L12 yttrium trialuminide; r²SCAN; bulk modulus: 82 GPa
beta-gallium selenide; r²SCAN+rVV10; bulk modulus: 32 GPa; vs measured: GaSe (P-6m2): bulk modulus 34 GPa (give or take 2, by compression)
CsNaSiAs2 in Fddd; r²SCAN; bulk modulus: 19 GPa
Re₂B₃ in P6₃/mmc; GGA-PBEsol; bulk modulus: 361 GPa
NbTi₃Hf₂ZnBiO₁₆ in P1̄; r²SCAN+rVV10; bulk modulus: 151 GPa
Ti in P6/mmm; GGA-PBEsol; bulk modulus: 120 GPa; vs measured: bulk modulus 111 GPa (polycrystal, resonant ultrasound)
ReW₂VZr₂O₁₆ in Pm; r²SCAN+rVV10; bulk modulus: 33 GPa
Ni3Ir13 in Amm2; r²SCAN; bulk modulus: 334 GPa
LiGeSe₂ in P2₁/c; r²SCAN+D4; bulk modulus: 25 GPa
NaAc3GeS3 in Pm-3m; r²SCAN; bulk modulus: 57 GPa
SnMg₂PbAg₄S₈ in P4̄; r²SCAN+rVV10; bulk modulus: 58 GPa
WSb₂O₆ in P2₁/c; r²SCAN; bulk modulus: 69 GPa